DFT results

Within DFT (PBEsol), BaSrHf2O6 (P4/mmm) (-1% biaxial strain in the (001) plane) is found to have an a-axis lattice constant of 5.788 Å, a unit-cell edge length c of 4.151 Å, a ρ of 8.094 g/cm³, an average nearest-neighbor distance of 2.222 Å, a distance from strontium to the closest atom in its first coordination shell of 2.894 Å and a maximum first-shell Sr–neighbour separation r_max of 2.897 Å.

orthorhombic NiSi (#62) was studied in DFT (PBEsol), where its a-axis lattice constant equals 5.132 Å, its lattice parameter b equals 3.326 Å, its unit-cell edge length c equals 5.537 Å, its ρ equals 6.098 g/cm³, its average nearest-neighbor distance equals 2.265 Å and its shortest Ni–X distance (X any atom) equals 2.265 Å. In the lab, it shows a = 5.173, b = 3.338, c = 5.605 Å (diffraction, on the paper's own axes) and a density of 5.99 g/cm³.

O4 P1 V1 (#65) (+2.4% biaxial strain in the (001) plane) was studied in DFT (PBEsol), where its a-axis lattice constant equals 6.312 Å, its lattice parameter b equals 6.414 Å, its unit-cell edge length c equals 2.623 Å, its ρ equals 4.564 g/cm³, its average nearest-neighbor distance equals 1.757 Å and its distance from oxygen to the closest atom in its first coordination shell equals 1.697 Å.

Within r2SCAN meta-GGA, As2 Cu3 K3 (#166) (-1.5% biaxial strain in the (0001) plane) is found to have an a-axis lattice constant of 5.658 Å, a unit-cell edge length c of 20.76 Å, a ρ of 3.962 g/cm³, an average nearest-neighbor distance of 2.736 Å, a distance from potassium to the closest atom in its first coordination shell of 3.272 Å and a maximum first-shell K–neighbour separation r_max of 3.827 Å.

Within rev-vdW-DF2, Mn1 N2 Sn1 (#156) is found to have an a-axis lattice constant of 3.148 Å, a unit-cell edge length c of 6.858 Å, a ρ of 5.691 g/cm³ and an average nearest-neighbor distance of 1.929 Å.

Within DFT (PBE), ordered Ga0.5Al1.5O3 (#8) (-2% biaxial strain in the (100) plane) is found to have an a-axis lattice constant of 12.32 Å, a lattice parameter b of 2.924 Å, a unit-cell edge length c of 5.607 Å, a ρ of 4.158 g/cm³, an average nearest-neighbor distance of 1.798 Å and a distance from gallium to the closest atom in its first coordination shell of 1.924 Å.

Within rev-vdW-DF2, Bi2 Ge1 Sb2 Te7 (#156) is found to have an a-axis lattice constant of 4.346 Å, a unit-cell edge length c of 23.82 Å, a ρ of 6.935 g/cm³, an average nearest-neighbor distance of 3.055 Å, a distance from antimony to the closest atom in its first coordination shell of 3.032 Å and a maximum first-shell Sb–neighbour separation r_max of 3.199 Å.

Within DFT (PBE), Ce2 O6 Zr1 (#164) (+1.6% biaxial strain in the (0001) plane) is found to have an a-axis lattice constant of 3.861 Å, a unit-cell edge length c of 9.031 Å, a ρ of 6.656 g/cm³, an average nearest-neighbor distance of 2.264 Å, a distance from oxygen to the closest atom in its first coordination shell of 2.133 Å and a maximum first-shell O–neighbour separation r_max of 2.738 Å.

Ga1 In1 O6 Sc2 (#146) was studied in DFT (PBEsol), where its a-axis lattice constant equals 5.289 Å, its unit-cell edge length c equals 14.15 Å, its ρ equals 5.383 g/cm³, its average nearest-neighbor distance equals 2.021 Å, its distance from oxygen to the closest atom in its first coordination shell equals 1.964 Å and its maximum first-shell O–neighbour separation r_max equals 2.288 Å.

Within DFT (PBE), Sc2Ni2N3Cl3 (P-6m2) is found to have an a-axis lattice constant of 3.548 Å, a unit-cell edge length c of 13.98 Å, a ρ of 3.874 g/cm³ and an average nearest-neighbor distance of 2.149 Å.

Within DFT (PBEsol), Al2 B6 Cu1 (#12) (-1.2% biaxial strain in the (001) plane) is found to have an a-axis lattice constant of 8.155 Å, a lattice parameter b of 2.968 Å, a unit-cell edge length c of 6.212 Å, a ρ of 4.054 g/cm³, an average nearest-neighbor distance of 1.919 Å and a distance from aluminum to the closest atom in its first coordination shell of 2.318 Å.

Within PBE+D3(BJ), ordered Sb2S1.5Se1.5 (#26) (+1.2% uniaxial strain along [001]) is found to have an a-axis lattice constant of 3.909 Å, a lattice parameter b of 11.09 Å, a unit-cell edge length c of 11.46 Å, a ρ of 5.483 g/cm³, an average nearest-neighbor distance of 2.623 Å and a distance from sulfur to the closest atom in its first coordination shell of 2.582 Å.